Computed values

Compound  Symmetry  Case  Theory  Calculated least direct gap [eV]  experimental value
MgAl2O4 spinel  Fd-3m  -  HSEsol  7.27  -
Bi2Ge3O9  P6_3/m, hexagonal  -  r2SCAN meta-GGA  3.71  -
K2Hg(CN)4  Fd-3m, cubic  -  r²SCAN0  8.64  -
K3Ta2AsSe11  Cc  on the r2SCAN+rVV10 structure  LC-ωPBE  6.62  -
Ba4Ga4SnSe12  P-42_1c, tetragonal  on the r2SCAN+rVV10 structure  r²SCAN0  3.36  band gap = 2.16 eV (tetragonal)
Li2In2GeS6  Cc, monoclinic  -  revPBE  2.17  band gap = 3.45 eV (powder)
vacancy-ordered double perovskite Rb2SnBr6  -  on the r2SCAN+rVV10 structure  G₀W₀@PBE  3.19  -
Cs2ZnGe3Te8  P2_12_12_1, orthorhombic  on the r2SCAN+rVV10 structure  mTASK  1.28  band gap = 1.07 eV (orthorhombic)
PbCrO4  P21/c  -  PBE+U  2.03  band gap = 2.3 eV (monazite, monoclinic P21/n, optical absorption)
scheelite-type CaMoO4  I41/a  -  B3LYP  5.29  band gap = 3.87 eV (powder, optical band gap)
Ba3GeS5  Pnma, orthorhombic  on the r2SCAN+rVV10 structure  an optimally tuned hybrid with spin-orbit coupling  3.99  band gap = 3.0 eV (orthorhombic, single crystal)
cubic GeTe  -  -  RPBE  0.45  -